Calculations on a neutral Sn self-interstitial (Sn_i) in trigonal SnPtS4 [P3m1] (calculated in a cell of 24 atoms) with optB88-vdW yield a calculated widest DOS gap near the Fermi level E_F of 0.239 eV and a calculated energy gap between occupied and unoccupied states of 0.000 eV.

With HSE06, we obtain for a Cu atom occupying a W lattice site (Cu_W) in h-tungsten(VI) oxide [P6/mmm] (doped with 11.1% copper) a calculated widest DOS gap near the Fermi level E_F of 0.485 eV, a calculated energy gap between occupied and unoccupied states of 0.000 eV, a total spin moment per cell of 5 μ_B and a largest local magnetic moment (spin contribution) of 1.236 μ_B. In experiments on WO3 (hexagonal, P6/mmm), the optical gap is 3.17 eV (nanostructure, hydrothermal nanosheet film grown with 20% ethanol, UV-Vis Tauc plot).

With HSE06, we obtain for monoclinic ordered Sc0.5Al0.5N [Pm] a calculated widest DOS gap near the Fermi level E_F of 1.869 eV and a calculated energy gap between occupied and unoccupied states of 1.869 eV.

Calculations on triclinic Mg2Cu4Si2S2SbTe5 [P1] (well-separated dopants) with HSE06 yield a calculated widest DOS gap near the Fermi level E_F of 1.399 eV and a calculated energy gap between occupied and unoccupied states of 0.000 eV.

Calculations on a neutral O vacancy (V_O) (site 1 of 4) in monoclinic TiSi3O8 [C2] (calculated in a cell of 24 atoms) with HSE06 yield a calculated widest DOS gap near the Fermi level E_F of 5.498 eV and a calculated energy gap between occupied and unoccupied states of 5.498 eV.

With r2SCAN, we obtain for Sb substituting for Ni (site 2 of 2) in NiWO4 [C2/m] (1 in 4) a calculated widest DOS gap near the Fermi level E_F of 1.587 eV and a calculated energy gap between occupied and unoccupied states of 0.000 eV. In experiments on undoped NiWO4 (monoclinic wolframite, P2/c), the band gap is 3.0 eV (powder, 300 K, optical absorption).

With HSE06, we obtain for a neutral As self-interstitial (As_i) in monoclinic ordered Ga0.5Al0.5As [Pm] (calculated in a cell of 48 atoms) a calculated widest DOS gap near the Fermi level E_F of 0.693 eV, a calculated energy gap between occupied and unoccupied states of 0.531 eV, a total spin moment per cell of 1 μ_B and a largest local magnetic moment (spin contribution) of 0.178 μ_B.

Calculations on a Mo atom occupying a Cu lattice site (Mo_Cu) in orthorhombic copper metasilicate [Pmma] (1/6 substitution) with sX-LDA (remark: not the ground state; doubtful) yield a calculated widest DOS gap near the Fermi level E_F of 3.265 eV, a calculated energy gap between occupied and unoccupied states of 1.845 eV, a total spin moment per cell of 7 μ_B and a largest local magnetic moment (spin contribution) of 3.238 μ_B. In the lab, undoped CuSiO3 (dehydrated dioptase, R-3) shows a band gap of 3.52 eV (powder, 300 K, UV-VIS reflectance).